DFT results

Compound & Space group & Method & Remark & Result & experiment \\
\hline
EuZrS3 & Pnma & r²SCAN & the magnetic order is undecided & site magnetic moment (max.) 6.75 μB; saturation magnetisation μ_0M_s 0.00 T; unsigned degree of spin polarisation at E$_F$ 0.0 %; energy change from FM to the most stable non-FM ordering -2 meV per magnetic atom & - \\
K$_2$NiMn$_2$S$_4$ & #21 & r²SCAN & - & site magnetic moment (max.) 4.03 μB; saturation magnetisation μ_0M_s 0.00 T; energy change from FM to the most stable non-FM ordering -4 meV per magnetic atom & - \\
Li3Ni4O8 & C2/m & r2SCAN+U & - & site magnetic moment (max.) 0.98 μB; saturation magnetisation μ_0M_s 0.09 T; energy change from FM to the most stable non-FM ordering -5.2 meV per magnetic atom & - \\
La$_2$MgFeO$_6$ & #14 & PBE & - & site magnetic moment (max.) 1.58 μB; saturation magnetisation μ_0M_s 0.20 T; unsigned degree of spin polarisation at E$_F$ 100 %; energy change from FM to the most stable non-FM ordering 7 meV per magnetic atom & - \\
LiMnRuBr$_6$ & #10 & r2SCAN+U+rVV10 & - & site magnetic moment (max.) 4.50 μB; saturation magnetisation μ_0M_s 0.20 T; energy change from FM to the most stable non-FM ordering 1 meV per magnetic atom & - \\
ZnMnO$_3$ & #62 & PBE & - & site magnetic moment (max.) 2.31 μB; saturation magnetisation μ_0M_s 0.00 T; energy change from FM to the most stable non-FM ordering -51 meV per magnetic atom & - \\
Ca$_3$AgOsO$_6$ & #167 & r²SCAN & - & site magnetic moment (max.) 1.34 μB; saturation magnetisation μ_0M_s 0.00 T; energy change from FM to the most stable non-FM ordering -32 meV per magnetic atom & - \\
Mn$_2$O$_3$ & #12 & r2SCAN+U & - & site magnetic moment (max.) 3.26 μB; saturation magnetisation μ_0M_s 0.00 T; energy change from FM to the most stable non-FM ordering -36 meV per magnetic atom & Mn2O3 (Pbca): ordered moment = 3.1 μB (for Mn, 2 K, neutron powder diffraction) \\
FeIrP & #62 & r²SCAN & - & site magnetic moment (max.) 2.52 μB; saturation magnetisation μ_0M_s 0.68 T; unsigned degree of spin polarisation at E$_F$ 7 %; energy change from FM to the most stable non-FM ordering 24 meV per magnetic atom & - \\
EuAsO$_4$ & #88 & r2SCAN+rVV10 & the magnetic order is undecided & site magnetic moment (max.) 5.96 μB; saturation magnetisation μ_0M_s 0.00 T; energy change from FM to the most stable non-FM ordering 0.0 meV per magnetic atom & - \\
CuMo$_2$Br$_3$Cl$_4$ & #11 & r²SCAN & - & site magnetic moment (max.) 1.76 μB; saturation magnetisation μ_0M_s 0.00 T; energy change from FM to the most stable non-FM ordering -534 meV per magnetic atom & - \\
Ca$_2$Fe$_3$O$_7$ & #2 & r²SCAN & - & site magnetic moment (max.) 3.74 μB; saturation magnetisation μ_0M_s 0.00 T; energy change from FM to the most stable non-FM ordering -117 meV per magnetic atom & - \\
CaN$_2$ & #139 & r²SCAN & - & site magnetic moment (max.) 0.25 μB; saturation magnetisation μ_0M_s 0.00 T; energy change from FM to the most stable non-FM ordering -43 meV per magnetic atom & - \\
Li10Ge5IrO18 & C2 & r²SCAN & - & site magnetic moment (max.) 1.07 μB; saturation magnetisation μ_0M_s 0.00 T; energy change from FM to the most stable non-FM ordering -23 meV per magnetic atom & - \\
Ni$_{12}$Fe$_{11}$TiO$_{32}$ & #166 & r2SCAN+U & the magnetic order is undecided & site magnetic moment (max.) 3.93 μB; saturation magnetisation μ_0M_s 0.08 T; unsigned degree of spin polarisation at E$_F$ 100 %; energy change from FM to the most stable non-FM ordering -156 meV per magnetic atom & - \\
NiMnO(SO$_4$) & #74 & r²SCAN & - & site magnetic moment (max.) 4.05 μB; saturation magnetisation μ_0M_s 0.00 T; energy change from FM to the most stable non-FM ordering -68 meV per magnetic atom & - \\